Q: What does DFT (PBEsol) give for MgHg2Te3 in Cm?
A: The cell volume per atom is 34.1 Å³/atom.

Q: What does SG4 give for VMnGa2 in F-43m?
A: The cell volume per atom is 12.7 Å³/atom.

Q: What does SOGGA give for Ta₇Zr in No. 123?
A: The cell volume per atom is 18.0 Å³/atom.

Task: estimate the MACE-MPA-0 (machine-learned potential) result for orthorhombic-I ZrO2 in Pbca.
Answer: cell volume per atom 11.7 Å³/atom
In experiments on ZrO2 (P21/c), the volume is 11.72 Å³/atom (diffraction).

Q: What does MACE-MPA-0 (machine-learned potential) give for CaYPd4Ga2 in P-6m2?
A: The cell volume per atom is 19.6 Å³/atom.

Q: What does PET-OMAD-S (machine-learned potential) give for rocksalt YN in No. 225 (ε_[001] = +1.5%, uniaxial)?
A: The cell volume per atom is 14.4 Å³/atom.
In experiments on unstrained YN (Fm-3m), the volume is 14.65 Å³/atom (diffraction).

Q: What does GFN1-xTB (tight binding) give for In2Ga4AlP7 in Imm2 (-1% uniaxial strain along [100])?
A: The cell volume per atom is 23.0 Å³/atom.

Q: What does DFT (r2SCAN) give for ordered PtNiGe₀.₅Si₀.₅ in No. 99?
A: The cell volume per atom is 13.1 Å³/atom.